Task: estimate the HSE06@PBE result for orthorhombic tridymite (silicon(IV) oxide) (space group C2221).
Answer: calculated bandgap energy 7.4 eV
In experiments on SiO2 (phase not stated), the band gap is 9.0 eV (300 K).

Task: estimate the WC result for GeSi5 (space group P21/m).
Answer: calculated bandgap energy 0.5 eV

Q: What does DFT (PBEsol) give for γ-titanium monoaluminide (space group P4/mmm)?
A: The atomic volume is 16 A^3/atom.

Q: What does PBE+D3(BJ) give for a sheet of TaSSe (space group P63mc) (4 layers)?
A: The energy of cleavage is 0.6 J/m2.

Task: estimate the DFT (PBEsol) result for monoclinic SnGeTeSe (space group Cm).
Answer: ΔEf -0.2 eV/atom

Task: estimate the PET-MAD-S 1.6 (machine-learned potential) result for the (10-10) surface of δ-AuSn (space group P63/mmc) (7.6 Å film).
Answer: surface energy σ 0.7 J/m2

Task: estimate the DFT (PBEsol) result for the (11-20) surface of TiSiC2 (space group P63mc) (6.3 Å film).
Answer: surface energy σ 2.0 J/m2

Q: What does DFT (PBEsol) give for Cd4TeS3 (space group P-43m)?
A: The atomic volume is 27 A^3/atom.

Task: estimate the DFT-LDA result for an ultrathin sheet of rhombohedral SnZnSe2 (space group R3m) (1-layer) (remark: doubtful).
Answer: electron affinity 5.1 eV

Q: What does DFT-LDA give for monoclinic GaAl4N5 (space group C2/m)?
A: The calculated bandgap energy is 3.1 eV.

Task: estimate the HSE06@PBE result for the (100) surface of BaCa2As2 (space group Cmc21) (4.6 Å film).
Answer: calculated minimum direct band gap 1.269 eV

Task: estimate the DFT (PBEsol) result for the neutral S(Sn) defect (6-fold site) in rhombohedral Sn2SO3 (space group R-3m) (supercell size: 24 atoms, reference: pure elements).
Answer: energy of formation 3.7 eV

Task: estimate the DFT-LDA result for the alpha-scandium (0001) surface (10.2 Å thick).
Answer: workfunction 3.7 eV
In the lab, Sc (P63/mmc) shows a work function of 3.5 eV.

Task: estimate the hybrid DFT (HSE06) result for Si substituting for Al in AlGaAs2 (space group I-4m2) (1 in 8) (remark: doubtful).
Answer: net spin magnetic moment per cell 0.000 Bohr magnetons and maximum site-projected spin moment 0.000 Bohr magnetons

Task: estimate the revTPSS result for the B1 lithium chloride (001) surface (10.1 Å thick).
Answer: calculated minimum direct band gap 6.266 eV
Experimentally, bulk LiCl (Fm-3m) has a band gap of 9.4 eV.

Task: estimate the DFT (r2SCAN) result for the tetragonal LaNi2Ge2 (100) surface (space group I4/mmm) (4.2 Å thick).
Answer: surface energy σ 1.3 J/m2

Task: estimate the DFT (PBE) result for monoclinic Na5InSe2S2 (space group P21).
Answer: average electron effective mass 0.25 m_e

Q: What does SCAN give for the neutral Ge(Si) defect in cubic Si4GeC3 (space group P-43m) (32-atom host supercell) (remark: doubtful)?
A: The average DOS within approximately ±0.4 eV of the Fermi level is 0.094 states/eV per atom.

Task: estimate the PET-OMat-S (machine-learned potential) result for cubic gallium(III) hydride (GaH3) (space group Fd-3m).
Answer: VRH shear modulus G 26.37 GPa, Young's modulus (Voigt–Reuss–Hill average) 61.35 GPa, elastic modulus C11 58.46 GPa, elastic modulus C12 16.29 GPa and elastic modulus C44 30.63 GPa

Q: What does DFT (PBEsol) give for the Cu(Co) defect in tetragonal Fe2CoPd (space group P4/mmm) (Cu doping level: 25%)?
A: The average DOS within approximately ±0.4 eV of the Fermi level is 0.843 states/eV per atom, the spin polarisation of the electronic states near the Fermi level is -60.01 %, the net spin magnetic moment per cell is 28.91 Bohr magnetons and the maximum site-projected spin moment is 2.828 Bohr magnetons.

Q: What does PET-OMAD-S (machine-learned potential) give for the Sc(Ti) defect in orthorhombic TiTaSi4 (space group F222) (1-in-6 replacement)?
A: The substitution energy E_sub is 0.7 eV.

Task: estimate the SevenNet-l3i5 (machine-learned potential) result for rhombohedral BeGeAs2 (space group R3m).
Answer: atomic volume 20 A^3/atom

Task: estimate the HSE06@PBE result for the rhombohedral AgLiCl2 (10-10) surface (space group R-3m) (4.3 Å thick).
Answer: electron affinity 3.4 eV

Q: What does DFT (PBE) give for orthorhombic CdScInSe4 (space group P222)?
A: The average electron effective mass is 0.27 m_e.